LDA predicts that RuCu [P-6m2] has a heat of formation of 0.4 eV per atom. SCAN predicts that vacancy-ordered double perovskite Rb₂SnCl₆ has a heat of formation of -1.7 eV per atom. Experimentally, it has a formation enthalpy of -1529 kJ/mol (powder, 298 K, solution calorimetry). PET-OMat-S (machine-learned potential) gives Zn2SSe [R-3m] a heat of formation of -0.4 eV per atom. SevenNet-0 (machine-learned potential) predicts that cubic PtCu₂Ti intermetallic [F4̄3m, No. 216] has a heat of formation of -0.5 eV per atom. PBE+rVV10L gives orthorhombic ordered Zr₀.₅Ti₀.₅O₂ [Pmc2₁, No. 26] (remark: doubtful: it includes the strain energy of another functional's geometry) a heat of formation of -3.2 eV per atom. When ZrTiO4 (Pbcn) is measured, the formation enthalpy is -2024.1 kJ/mol, or -3.4964 eV/atom (298 K). PBEsol gives tetragonal EuGaAl₃ intermetallic [I4̄m2, No. 119] a heat of formation of -0.3 eV per atom. PBEsol gives hexagonal LaPdSn intermetallic [P6̄2m, No. 189] a heat of formation of -1.0 eV per atom. LDA predicts that B2 RuGa has a heat of formation of -0.3 eV per atom. Measurements on RuGa (Pm-3m) find a formation enthalpy of -70.8 kJ/mol, or -0.367 eV per atom (give or take 0.024, by direct synthesis calorimetry). LDA gives tetragonal ordered Ba₀.₅Sr₀.₅H₂ [P4/mmm, No. 123] a heat of formation of -0.7 eV per atom. revTPSS predicts that CaCdAsBr [Pmm2] has a heat of formation of -0.9 eV per atom. vdW-DF-C09 gives cubic KLaHfFeO₆ [F4̄3m, No. 216] (remark: doubtful: it includes the strain energy of another functional's geometry) a heat of formation of -2.8 eV per atom. PBEsol gives tetragonal lithium indium aluminum telluride Li₂InAlTe₄ [I4̄, No. 82] a heat of formation of -0.6 eV per atom.